DFT results

| compound | symmetry | system | theory | result | experiment |
|---|---|---|---|---|---|
| SnGe<sub>5</sub> | No. 156 | under 3 GPa | DFT (r2SCAN) | lattice constant a 4.065 Å; lattice constant c 9.983 Å; density 5.601 g/cm³; mean distance to the nearest neighbour 2.453 Å; shortest distance from Sn to its first shell of neighbours 2.545 Å; longest distance from Sn to its first shell of neighbours 2.611 Å | - |
| scheelite-type calcium molybdate | - | biaxial ε<sub>∥</sub> = +1%, (001) plane | DFT (r2SCAN) | volume 13 Å³ per atom | unstrained CaMoO4 (I41/a): volume 12.98 Å³/atom (diffraction) |
| Zn<sub>3</sub>SnSe<sub>2</sub>Te<sub>2</sub> | No. 38 | - | DFT (LDA) | electron effective mass 0.31 electron masses | - |
| CuHf | No. 129 | - | RPA@r²SCAN | formation energy -0.1 eV per atom | - |
| Cd<sub>6</sub>S<sub>2</sub>Te<sub>3</sub>Se | No. 1 | fixed Hg<sub>6</sub>S<sub>2</sub>Te<sub>3</sub>Se cell | SevenNet-l3i5+D3(BJ) (machine-learned potential) | lowest optical phonon at the zone centre (negative if imaginary) 28.18 cm⁻¹ | - |
| Ti<sub>2</sub>CuSbP<sub>2</sub> | No. 25 | - | PBEsol+DMFT | computed band gap 0.0 eV | - |
| Ni2 Pt1 Ru1 Si2 | P4mm | - | rev-vdW-DF2 | volume 12 Å³ per atom | - |
| WSi2C3 | Imm2 | +0.75% uniaxial strain along [001] | hybrid DFT (HSE06) | density of states within about 0.2 eV of the Fermi level 0.221 states/eV per atom; energy relative to the unstrained cell 0.511 meV/atom; uniaxial stress, positive in tension 1.954 GPa | - |